DFT results

Within EAM (force field), TaMo2 (Fmmm, no. 69) (-0.75% (001) biaxial strain) is found to have an energy relative to the unstrained cell of 2.335 meV/atom and a mean in-plane stress, positive in tension of -3.111 GPa. CoNi3Ge2Si2 (P4mm, no. 99) (-0.8% strain applied along the [001] axis) was studied in GGA-PBEsol, where its lattice constant a equals 4.499 Å, its lattice constant c equals 4.723 Å, its density equals 7.582 g/cm³, its mean distance to the nearest neighbour equals 2.335 Å, its shortest distance from Ni to its first shell of neighbours equals 2.292 Å and its longest distance from Ni to its first shell of neighbours equals 2.713 Å. LaNbO4 (P-4m2, no. 115) was studied in HSE06@PBE, where its calculated band gap equals 3.4 eV. Experiment gives LaNbO4 (monoclinic fergusonite, C2/c) a band gap of 4.35 eV (powder, UV-vis diffuse reflectance). Within PET-OMat-S (machine-learned potential), OsBC (P-6m2, no. 187) is found to have a formation energy of 0.8 eV per atom. Within GLLB-SC, SrGeO3 (R32, no. 155) (20 GPa) is found to have a hole mass (harmonic mean over directions) of 2.324 m_e. rhombohedral NaAsF6 was studied in MACE-MPA-0 (machine-learned potential), where its volume equals 14 Å³ per atom. In4AsPSb2 (Pm, no. 6) was studied in GGA-PBE, where its volume equals 32 Å³ per atom. Cs2MnSe2 (Ibam, no. 72) (in the Cs2MnTe2 lattice) was studied in r²SCAN, where its largest spin moment on one atom equals 4.421 μB. SrHg2As2 (I4/mmm, no. 139) was studied in GGA-PBEsol, where its formation energy equals -0.4 eV per atom. Within LDA, Zn2PF (P-6m2, no. 187) is found to have a volume of 16 Å³ per atom. Within r²SCAN, V6AlSiC4 (P-6m2, no. 187) (remark: doubtful: it includes the strain energy of another functional's geometry) is found to have a formation energy of -0.6 eV per atom. Ti2S2SeTe (P3m1) was studied in LDA (remark: doubtful: it includes the strain energy of another functional's geometry), where its formation energy equals -1.2 eV per atom. cotunnite (PbCl2) (Pnma, no. 62) (+2.25% (010) biaxial strain) was studied in LDA (remark: doubtful), where its electron effective mass equals 0.88 electron masses. Within GGA-PBE, InGaN2 (Cm, no. 8) ([100] axis strained by +1.6%, remaining dimensions unchanged) is found to have a mean distance to the nearest neighbour of 2.034 Å, a shortest distance from In to its first shell of neighbours of 2.142 Å and a longest distance from In to its first shell of neighbours of 2.210 Å. Within GGA-PBEsol, OsSnO (Pmn21, no. 31) is found to have a volume of 16 Å³ per atom. InAl2Sb3 (P3m1, no. 156) was studied in rev-vdW-DF2, where its calculated band gap equals 0.4 eV.